{"compound": "ordered Hg0.5Cd0.5Se0.75Te0.25", "space_group": "No. 6", "system": "+0.75% (100) biaxial strain", "method": "DFT-PBEsol", "volume per atom [Å3/atom]": 30.2}
{"compound": "GaAl3As3Sb", "space_group": "Cm", "method": "DFT-r2SCAN", "volume per atom [Å3/atom]": 24.3}
{"compound": "ordered Cs2ZnSn0.5Si0.5", "space_group": "No. 38", "method": "SCAN", "volume per atom [Å3/atom]": 40.6}
{"compound": "antiperovskite Ba3SnO", "space_group": "No. 221", "method": "DFT (LDA)", "volume per atom [Å3/atom]": 30.2, "observed": "volume 32.34 Å³/atom (diffraction)"}